Within DFT-PBE, wurtzite BP is found to have a static k value of 9. As measured, BP (F-43m) has a static permittivity of 11.